Simulation summary

In the lab, NaBeAs (P63/mmc) shows a volume of 18.85 Å³/atom (diffraction). PET-OMat-S+D3(BJ) (machine-learned potential) gives tetragonal NaBeAs in P4/nmm an average volume per atom of 16.5 Å³/atom.

GGA-PBEsol predicts that cubic Sc2AgSn in Fm-3m has an average volume per atom of 20.5 Å³/atom.

Experiment gives Ba3SnO (Pm-3m) a volume of 32.34 Å³/atom (diffraction). revTPSS predicts that cubic antiperovskite Ba3SnO has an average volume per atom of 32.3 Å³/atom.

PET-OMAD-S (machine-learned potential) predicts that rhombohedral Be3ZnS2Se2 in R3m (-1.5% biaxial strain in the (0001) plane) has an average volume per atom of 16.4 Å³/atom.

GGA-PBEsol gives Sb2AlNAs2 in P3m1 an average volume per atom of 22.5 Å³/atom.

LDA predicts that tetragonal rubidium triiodoplumbate in I4/mcm has an average volume per atom of 43.6 Å³/atom.

GGA-PBEsol predicts that BaGa2Te4 in Cccm has an average volume per atom of 33.9 Å³/atom.

GGA-PBEsol predicts that Ba4Cd in I4/m has an average volume per atom of 48.7 Å³/atom.